First-principles data

CdMnTe2 [P-3m1], (11-20) facet, t_film = 4.1 Å by DFT (LDA) => ionization potential (IP) 5.21 eV
Zn4S3Se [Cm], (010) facet, t_film = 7.7 Å by DFT (PBEsol) => ionization potential (IP) 6.08 eV
B1 zinc monoxide, (001) facet, t_film = 19.2 Å by vdW-DF-cx => ionization potential (IP) 4.90 eV; vs measured: ZnO (P63mc): ionisation energy 7.92 eV
ThTe2I2 [C2/m], sheet, 1 layer by r²SCAN+D3(BJ) => ionization potential (IP) 5.73 eV
scheelite zirconium orthogermanate, (001) facet, t_film = 7.9 Å by optB88-vdW => ionization potential (IP) 7.62 eV
Cs2HfCl6 [Fm-3m], (111) surface, 11.9 Å film by DFT (PBE) => ionization potential (IP) 6.82 eV
burnt lime, (110) facet, t_film = 13.3 Å by HSE06@PBE => ionization potential (IP) 4.85 eV
zinc-blende GaP [F-43m], (110) surface, 7.8 Å film by PBE0@PBE => ionization potential (IP) 6.16 eV; vs measured: ionisation energy 6.01 eV ((110) face)
anatase-type zirconium(IV) oxide, (110) facet, t_film = 5.6 Å by HSE06@PBE => ionization potential (IP) 7.86 eV
TaNbO5 [Cm], (010) facet, t_film = 5.8 Å by DFT (PBEsol) => ionization potential (IP) 6.20 eV
In3AsSb2 [Imm2], (010) surface, 13.8 Å film by DFT (r2SCAN) => ionization potential (IP) 4.81 eV
LiNbS3 [R3c], (11-20) facet, t_film = 9.5 Å by HSE06@PBE => ionization potential (IP) 6.99 eV
HfSSe [P2/m], two-dimensional (2D) nanosheet, 2-layer-thick film by PBE+D3(BJ) => ionization potential (IP) 5.71 eV
zinc-blende gallium mononitride, (110) facet, t_film = 15.9 Å by optB86b-vdW => ionization potential (IP) 5.97 eV; vs measured: GaN (P63mc): ionisation energy 7.5 eV (p-type; sum of electron affinity and band gap)
indium monophosphide, (110) surface slab, around 12 angstroms thick, outermost phosphorus swapped out for arsenic by DFT (PBE) => ionization potential (IP) 4.91 eV
Ga3SeS2 [C2/m], two-dimensional (2D) nanosheet, 2-layer-thick film by DFT (LDA) => ionization potential (IP) 5.79 eV